First-principles data

PBEsol run on Ru2 W1 (I4/mmm, No. 139) finished: V/N = 14.2 Å^3/atom
PBE+D3(BJ) run on B1 In1 N1 Sb1 (R3m, No. 160) finished: V/N = 17.3 Å^3/atom
LDA run on K2PdBr4 (P4/mmm), +3% uniaxial strain along [001] finished: V/N = 30.8 Å^3/atom [expt.: unstrained K2PdBr4 (P4/mmm): volume 33.79 Å³/atom (diffraction)]
r2SCAN run on L12 LuPd3 finished: V/N = 16.6 Å^3/atom [expt.: volume 16.35 Å³/atom (diffraction)]
PET-OMat-S (machine-learned potential) run on Hf2ZrCN2 (P3m1) finished: V/N = 12.2 Å^3/atom
LDA run on tetragonal YPO4 finished: V/N = 11.5 Å^3/atom [expt.: volume 11.90 Å³/atom (diffraction)]
PBEsol run on Al5 Rh1 W2 (P4/mmm, No. 123) finished: V/N = 14.7 Å^3/atom
PBE run on 2H-Si, ε_biax = +1% in the (0001) plane finished: V/N = 20.8 Å^3/atom [expt.: unstrained Si (Fd-3m): volume 20.02 Å³/atom (298 K, diffraction)]
PBEsol run on Al1 Rh1 Ta1 Ti1 (P4mm, No. 99) finished: V/N = 15.5 Å^3/atom
r2SCAN run on SrCd2Sb2 (P-3m1) finished: V/N = 30.8 Å^3/atom [expt.: volume 30.04 Å³/atom (diffraction)]
r2SCAN run on Al2 As1 Sb1 (P-4m2, No. 115), 4 GPa finished: V/N = 24.6 Å^3/atom
SevenNet-l3i5 (machine-learned potential) run on Cl1 Rb1 Se3 (R3m, No. 160) (remark: doubtful: it relaxed to a cell whose proportions differ from the given one's by over 8%) finished: V/N = 34.4 Å^3/atom
PBE run on rock-salt ScSe finished: V/N = 20.6 Å^3/atom [expt.: volume 20.09 Å³/atom (diffraction)]
WC run on cubic ZnS finished: V/N = 19.6 Å^3/atom [expt.: volume 19.09 Å³/atom (diffraction)]
PBEsol run on chalcopyrite-type NaPN2, ε_biax = +3% in the (001) plane finished: V/N = 11.1 Å^3/atom [expt.: unstrained NaPN2 (I-42d): volume 10.78 Å³/atom (diffraction)]
AM05 run on hcp Re, ε_biax = -2.4% in the (0001) plane finished: V/N = 14.0 Å^3/atom [expt.: unstrained Re (P63/mmc): volume 14.71 Å³/atom (diffraction)]
r2SCAN run on In2NAs (P-4m2) finished: V/N = 21.4 Å^3/atom
r²SCAN+rVV10 run on calcite (CaCO3) finished: V/N = 12.2 Å^3/atom [expt.: volume 12.26 Å³/atom (diffraction)]
LAK run on CuAu-ordered GaAlN2 finished: V/N = 11.1 Å^3/atom
PBEsol run on Ge1 Mg8 Si3 (Pm-3m, No. 221) finished: V/N = 21.2 Å^3/atom
r2SCAN run on Si2N (P42/mnm) finished: V/N = 22.9 Å^3/atom
LDA run on NaLi2P (Fm-3m) finished: V/N = 14.3 Å^3/atom
PBEsol run on beta-PbO2 (P42/mnm) finished: V/N = 14.2 Å^3/atom [expt.: volume 13.87 Å³/atom (diffraction)]
MACE-MPA-0 (machine-learned potential) run on Cd2 S1 Se1 (P-4m2, No. 115), ε_biax = -2.4% in the (001) plane finished: V/N = 27.8 Å^3/atom
LDA run on As1 In4 P3 (R3m, No. 160) finished: V/N = 25.3 Å^3/atom
PET-MAD-S 1.6 (machine-learned potential) run on 3C-SiC (F-43m, No. 216), +0.8% axial strain in the [110] direction finished: V/N = 10.4 Å^3/atom [expt.: unstrained SiC (F-43m): volume 10.35 Å³/atom (diffraction)]
SevenNet-0 (machine-learned potential) run on Nb2W2C3 (I4/mmm) finished: V/N = 12.3 Å^3/atom
PBE run on fcc Rh finished: V/N = 14.2 Å^3/atom [expt.: volume 13.75 Å³/atom (diffraction)]
PBEsol run on TiRu2 (Cmmm) finished: V/N = 14.0 Å^3/atom
PBEsol run on B6 Hf2 Ti1 (R-3m, No. 166) finished: V/N = 9.3 Å^3/atom
RPBE run on Li3As (P63/mmc), +1% uniaxial strain along [0001] finished: V/N = 17.1 Å^3/atom [expt.: unstrained Li3As (P63/mmc): volume 16.27 Å³/atom (diffraction)]
PBE run on zinc-blende GaSb, ε_biax = +1.5% in the (110) plane finished: V/N = 31.0 Å^3/atom